Calculated properties

At the DFT (r2SCAN) level, wurtzite CdS shows a calculated smallest direct gap of 1.606 eV. In experiments on it, the band gap is 2.42 eV.
At the HSE06@PBE level, CsCl-type CsI in #221 (at 1.5 GPa) shows a calculated smallest direct gap of 5.045 eV. In the lab, CsI (Pm-3m) at ambient pressure shows a band gap of 6.2 eV.
According to hybrid DFT (HSE06), B1 AlN has a calculated smallest direct gap of 6.943 eV. Experimentally, AlN (F-43m) has a smallest direct gap of 5.93 eV (film, spectroscopic ellipsometry).
According to GW (G0W0 from PBE), ordered Mg0.75Zn0.25O in #221 (-1.2% uniaxial strain parallel to [111]) has a calculated smallest direct gap of 5.509 eV.
According to AM05, HfZrTi2O8 in Cmm2 (-1% uniaxial strain along [100]) has a calculated smallest direct gap of 2.358 eV.
At the hybrid DFT (HSE06) level, CuAu-ordered GaP0.5As0.5 in #115 shows a calculated smallest direct gap of 2.014 eV. Experiment gives GaP0.5As0.5 (alloy, F-43m) a smallest direct gap of 2.04 eV (polycrystal, 1e+17 carriers per cm³, 300 K, electroreflectance).
According to HSE06@PBE, ordered Hf0.5Zr0.5O2 in #115 has a calculated smallest direct gap of 6.405 eV.
According to HSE06@PBE, InGaBN3 in #8 has a calculated smallest direct gap of 2.421 eV.
At the DFT (PBE) level, rutile HfO2 shows a calculated smallest direct gap of 3.895 eV. In experiments on HfO2 (phase not stated), the smallest direct gap is 5.9 eV.
According to DFT (PBEsol), Sr2TiPbO6 in #87 has a calculated smallest direct gap of 1.643 eV.
According to GW (G0W0 from PBE), ordered Mg0.5Zn0.5Se in #156 (biaxial ε_∥ = +2.4%, (0001) plane) has a calculated smallest direct gap of 2.431 eV.
At the r2SCANh level, CdZnSSe in Pmm2 (+0.8% uniaxial strain along [001]) shows a calculated smallest direct gap of 1.934 eV. In the lab, Cd0.5Zn0.5S0.5Se0.5 (wurtzite, P63mc) shows a band gap of 2.45 eV (film, 300 K, optical transmission).
According to HSEsol, a 2D form of ordered SnSe0.5S0.5 (at the lattice parameters of Ge2SeS) has a calculated smallest direct gap of 1.845 eV.
According to HSE06@PBE, ordered Sn1.5Ge1.5N4 in #146 has a calculated smallest direct gap of 1.829 eV.
According to HSE06@PBE, LiGaO2 in #123 has a calculated smallest direct gap of 2.416 eV. In the lab, LiGaO2 (Pna21) shows a band gap of 5.2 eV.
At the LAK level, Ba3TiO5 in #140 shows a calculated smallest direct gap of 3.139 eV.